Calculated properties

Calculations on PuSb (space group Fm3̄m) with HSE06 (remark: doubtful: it includes the strain energy of another functional's geometry) yield an energy relative to the Pm-3m structure of -149.9 meV/atom.
Calculations on 4H hexagonal Ag with r²SCAN (remark: doubtful: the k-mesh, or the interpolation on it, may be too coarse) yield a lattice constant c of 9.572 Å, a mean distance to the nearest neighbour of 2.891 Å, a shortest distance from Ag to its first shell of neighbours of 2.891 Å and a longest distance from Ag to its first shell of neighbours of 2.918 Å. In experiments on it, a = 2.886, c = 10 Å (diffraction).